monoclinic InGaAl2O6 (Cm, No. 8) by MACE-MPA-0 (machine-learned potential) (remark: without LO-TO splitting) -> highest optical phonon frequency at Γ 744 cm⁻¹
hexagonal WZrS4 (P-6m2, No. 187) by GFN1-xTB (tight binding) (remark: doubtful: it relaxed to a cell whose proportions differ from the given one's by over 8%) -> atomic volume 19.0 Å³ per atom
rhombohedral NaLiNb2O6 (R3, No. 146) by HSE06@PBE -> computed bandgap energy 5.07 eV
zinc-blende InAs (F-43m), +2% uniaxial strain along [111] by DFT (r2SCAN) -> E(ε) − E(0) 3.254 meV atom⁻¹, uniaxial stress σ (positive in tension) 1.813 GPa
tetragonal Ta2NbRu3 (P4/mmm, No. 123) by MACE-MPA-0 (machine-learned potential) -> atomic volume 16.2 Å³ per atom
monoclinic MgZnO2 (Cm, No. 8), +1.2% uniaxial strain along [010] by SevenNet-0 (machine-learned potential) -> E(ε) − E(0) 0.635 meV atom⁻¹, uniaxial stress σ (positive in tension) 1.364 GPa
tetragonal InLiO (P-42m, No. 111) by PW91 -> computed bandgap energy 0.00 eV
trigonal SnGe2S3 (P3m1, No. 156) by SevenNet-l3i5 (machine-learned potential) (remark: doubtful: it relaxed to a cell whose proportions differ from the given one's by over 8%) -> formation energy per atom -0.28 eV/atom
Ti4TeSe3 (P-6m2) by DFT (r2SCAN) -> N(E) within ~0.2 eV of EF 0.625 states/eV per atom
rhombohedral FeCo (R-3m, No. 166), on the lattice of FePd by DFT-PBEsol -> nearest-neighbor distance averaged over all atoms 2.642 Å, average Co-site bond length (12 nearest neighbors) 2.659 Å
Nb2AlC MAX phase (P63/mmc, No. 194), -3% biaxial strain in the (11-20) plane by MACE-MPA-0 (machine-learned potential) -> atomic volume 14.3 Å³ per atom
Pt5PdGe2Si (Amm2), at 6 GPa by DFT (r2SCAN) -> longest Si bond length in the first coordination shell 2.538 Å, ΔV/V -2.693 %
cubic La2RuTiO6 (Fm-3m, No. 225), at 10 GPa by PET-OMat-S (machine-learned potential) -> atomic volume 11.8 Å³ per atom
monoclinic KLiCoO2 (C2/m, No. 12) by PBE+U -> net magnetization 0.00 μ_B/atom
theta-Ni2Si (P63/mmc, No. 194) by rSCAN -> N(E) within ~0.2 eV of EF 0.533 states/eV per atom
monoclinic SnSi3O8 (C2, No. 5), +3% biaxial strain in the (001) plane, other dimensions held by DFT-PBEsol -> E(ε) − E(0) 1.615 meV atom⁻¹, average in-plane stress (tensile positive) 0.761 GPa
tetragonal SrPbTi2O6 (P4mm, No. 99), at 2.5 GPa by DFT-PBE -> atomic volume 12.4 Å³ per atom
orthorhombic InGaPAs (Pmm2, No. 25) by DFT-PBEsol -> bulk modulus 68 GPa
Mn2ZnAl (P4/mmm), +1.6% uniaxial strain along [001] by DFT-PBE -> net magnetization 1.27 μ_B/atom
orthorhombic VAs (Pnma, No. 62), on the lattice of FeAs by DFT-PBE -> N(E) within ~0.2 eV of EF 0.496 states/eV per atom
trigonal GaB2N2As (P3m1, No. 156) by DFT (LDA) -> N(E) within ~0.2 eV of EF 0.034 states/eV per atom
monoclinic Au2P3 (C2/m, No. 12), at 1.5 GPa by PET-OMat-S (machine-learned potential) -> atomic volume 19.0 Å³ per atom; vs measured: Au2P3 (C2/m) at ambient pressure: volume 18.77 Å³/atom (diffraction)
Ba2BiTaO6 (C2/m) by HSE06@PBE -> computed lowest direct bandgap 3.729 eV; vs measured: Ba2BiTaO6 (R-3): band gap 3.2 eV (film, 40 nm, optical absorption)
monoclinic ZrGeSi2O8 (C2/m, No. 12) by rigid-ion Morse (force field) (remark: without LO-TO splitting) -> highest optical phonon frequency at Γ 993 cm⁻¹